Simulation summary

Si: the Si(001) surface with 1 Al and 3 N added, structure 8fa6b6 was studied in PBEsol, where its energy from the start equals -0.14 eV.
a (0 1 0)-oriented Hg1 Se4 Y2 surface in #13 was studied in r2SCAN+rVV10, where its surface energy equals 0.19 J/m².
Within PBE bands corrected to HSE06 with PBE electron-phonon scattering, in an energy-diffusion equation, 20 µm of 4H-AlGaN2, doped to 2e15 cm⁻³ is found to have a field at which electrons ionise 10⁴ times per cm of 5.59 MV/cm.
HgUO4 in Cmmm was studied in DFT-HSE06, where its calculated band gap equals 3.42 eV.
ZrO2: monoclinic ZrO2 with 2 Cl and 1 F added, and 2 O removed, in charge state +1, structure 07a1d5 was studied in PBEsol, where its energy from the start equals -2.05 eV.
F16 Ni1 Sb2 Zn1 in #2 was studied in DFT-HSE06, where its calculated band gap equals 3.11 eV.
UO2F2 in R-3m was studied in HSE06+D3, where its calculated least direct gap equals 5.11 eV, its density equals 6.63 g/cm³ and its energy above competing phases equals -152 meV/atom. When UO2F2 (R-3m) is measured, the density is 6.37 g/cm³ (computed from X-ray data).
Ba1 F4 La2 O2 in #129 was studied in r2SCAN+rVV10, where its calculated least direct gap equals 4.97 eV.
Within DFT-r2SCAN, a (1 0 1)-oriented Cu1 Sn1 Zr1 surface in #62 is found to have an adsorption energy of whole CH4 in r2SCAN of -0.27 eV.
Al1 Mo1 O7 V1 in #4 was studied in NEVPT2, where its energy of Cr³⁺'s ⁴T2 band equals 2.05 eV and its energy of Cr³⁺'s ⁴T1(F) band equals 3.07 eV.
a (1 0 3)-oriented Ge2 Ni2 Th1 surface in #139 was studied in RPBE, where its adsorption energy of H by RPBE equals 0.01 eV, its adsorption energy of CO by RPBE equals -1.08 eV and its adsorption energy of H less that of CO by RPBE equals 1.09 eV.
Within DFT-PBE, a (2 0 1)-oriented Cs3 Cu4 Se4 surface in #12 is found to have a work function of 3.52 eV.
The (001) surface of K3W2Mo4As6 in I4/mmm was studied in DFT-r2SCAN, where its work function equals 1.51 eV.
Within PET-MAD corrected by r2SCAN, by classical dynamics, Cd1 F4 Pb1 in #123 (element: F, temperature: 800, vacancies: 0) is found to have a log10 of F's tracer diffusion coefficient (or its upper limit) at 800 K in the perfect crystal, in dynamics under a potential corrected by DFT of -5.01 cm²/s, a log ionic conductivity of F (or its upper limit) at 800 K in the perfect crystal of 0.18 log₁₀ of S/cm and an activation energy of F's diffusion in the perfect crystal, in dynamics under a potential corrected by DFT of 0.27 eV.
H5 Mg1 Rb3 in #140 was studied in PET-MAD corrected by r2SCAN, by classical dynamics (remark: an upper limit), where its log10 of H's tracer diffusion coefficient (or its upper limit) at 600 K with 2% of its sites empty, in dynamics under a potential corrected by DFT equals -5.65 cm²/s and its log ionic conductivity of H (or its upper limit) at 600 K with 2% of its sites empty equals -0.81 log₁₀ of S/cm.
Hf1 I6 K2 in #148 was studied in rev-vdW-DF2, where its volume equals 40.7 Å³ per atom.
Ba3Ni2F14 in C2/m was studied in r2SCAN+U, where its volume equals 14.4 Å³ per atom.
Br1 Cl1 Mn1 in #156 was studied in r2SCAN+rVV10, where its largest atomic moment equals 4.44 μB, its magnetisation equals 0.00 T and its lead of parallel spins over the best other order equals -4 meV per magnetic atom.
Bi1 O6 Rb1 Rh2 in #148 was studied in DFT-r2SCAN, where its mean surface energy of the equilibrium shape equals 0.60 J/m², its share of the equilibrium shape on its main form of face equals 50 %, its flatness of the equilibrium shape equals 2.69, its elongation of the equilibrium shape equals 1, its sphericity of the equilibrium shape equals 0.78 and its formation energy of a 5 nm particle equals -1.090 eV per atom.
NaLiPtSb in F-43m was studied in r2SCAN+rVV10, where its magnetic moment equals 0.00 μB per atom.
Within DFT-r2SCAN, Cl4 Cu1 Ga1 in #112 is found to have a volume of 24.9 Å³ per atom. Experimentally, it has a volume of 24.90 Å³/atom (288 K, diffraction).
Within r2SCAN+rVV10, Ca3 N1 Na1 in #194 is found to have a volume of 29.8 Å³ per atom.
A neutral In vacancy in calcite-type InBO₃ (indium-rich environment) was studied in DFT-r2SCAN, where its formation energy equals 10.67 eV.
Within the study of a defect in HSE06 (on r2SCAN+rVV10's structures), Te at the I position in gamma-CuI in #216 is found to have a defect's acceptor level by HSE06, above the valence-band top of 0.66 eV and a defect's deepest level by HSE06, from the nearer band edge of 0.66 eV.